Computed values

Within DFT-HSE06, hexagonal SnFe3 ([11-20]–[0001] shear strain: +1.8%) is found to have a magnetic moment per atom of 2.2 μB per atom. Measurements on unstrained SnFe3 (P63/mmc) find a saturation moment per atom of 1.7 μB (single crystal, 2 K, SQUID magnetometry). Zn4S2SeTe (space group Cm) was studied in DFT-PBEsol, where its B0 equals 65 GPa. Within DFT-r2SCAN, In2AlP2N (space group Cm) is found to have a lowest optical phonon frequency at Γ (imaginary shown as negative) of 83.98 1/cm, a κl,avg (300 K) of 24.66 W/m-K and a directionally averaged lattice thermal conductivity at 300 K without isotope scattering of 24.73 W/m-K. Cs3KAu2P2 (space group Pm) was studied in PET-OMat-S+D3(BJ) (machine-learned potential) (remark: without LO-TO splitting), where its highest-frequency Γ mode without LO–TO splitting equals 297 1/cm. Within DFT-PBEsol, Ti5Co (space group P4/mmm) is found to have an elastic stiffness constant C13 of 109.3 GPa, an elastic stiffness constant C33 of 152.8 GPa, an elastic stiffness constant C44 of 67.79 GPa, a max. atomic spin moment ms of 0.358 Bohr magnetons, a νH of 0.331 and a longitudinal wave velocity of the polycrystalline aggregate of 6.060 km s⁻¹. Within LAK, Al3B2As5 (space group R3m) (+2.4% (10-10) biaxial strain) is found to have a calculated Eg of 0.8 eV. ZrHfMo (space group P3m1) was studied in r²SCAN+rVV10, where its formation energy equals 0.0 eV atom⁻¹. Within DFT-r2SCAN, Cd3ZnTe4 (space group I-42m) is found to have a formation energy of -0.6 eV atom⁻¹.